Simulation summary

Mn3SnC (Pm-3m), +2.4% equibiaxial strain in (111) by WC → density of electronic states g(E) within roughly 0.2 eV on either side of the Fermi level 0.788 states/eV per atom, spin polarisation of the electronic states near the Fermi level -36.47 %, highest spin magnetic moment among all atomic sites 1.046 Bohr magnetons [experiment: Mn3SnC (Pm-3m): ordered moment = 2.3 μB (for Mn, give or take 0.1, the larger of two different Mn moments, at 6 K, by neutron diffraction, on a powder)]
TiNi2Zn (Fm-3m) by DFT (PBEsol) → atomic volume 12.1 Å^3/atom
LiLaHfTiO6 (F-43m) by DFT-LDA (remark: doubtful) → electron effective mass 0.63 m₀
Be3InPSb2 (P-6m2), at the lattice parameters of Be3InPAs2 by revPBE → density of electronic states g(E) within roughly 0.2 eV on either side of the Fermi level 0.236 states/eV per atom
NbWMoSi6 (I4mm) by DFT (PBEsol) → density of electronic states g(E) within roughly 0.2 eV on either side of the Fermi level 0.220 states/eV per atom
AgNi (P3m1) by DFT-LDA → density of electronic states g(E) within roughly 0.2 eV on either side of the Fermi level 1.177 states/eV per atom, Fermi-surface average of vF 2.391 10⁵ m/s, spin polarisation of the electronic states near the Fermi level -65.76 %, highest spin magnetic moment among all atomic sites 0.531 Bohr magnetons
SrVO2Se (P4/mmm), at the lattice parameters of SrNbO2Se by DFT-LDA (remark: doubtful) → magnetic moment 0.18 Bohr magnetons per atom
EuPdPtAs2 (P4/nmm) by DFT (PBE) → atomic volume 19.9 Å^3/atom
Ba2Ti2N3F3 (Cm) by PET-MAD-S 1.6 (machine-learned potential) → minimum optical phonon frequency ω_min at the Γ point (imaginary modes negative) 91.59 cm^-1
Cd2SbI, atomically thin sheet by PBE+D3(BJ) (remark: doubtful: the gap is so narrow that the bands may be crossed or inverted) → calculated minimum direct energy gap 0.102 eV
Pb6S5Se (C2/m), pressurized to 2 GPa by DFT (PBEsol) → atomic volume 25.3 Å^3/atom
Ta3VC4 (P2_1/m), +1% equibiaxial strain in (001) by DFT (PBEsol) → lattice constant a 5.413 angstrom, cell length b 3.129 angstrom, unit-cell edge length c 10.18 angstrom, crystal density 12.55 g/cm³, mean nearest-neighbour distance 2.166 angstrom, shortest C–X distance (X in the first shell) 2.093 angstrom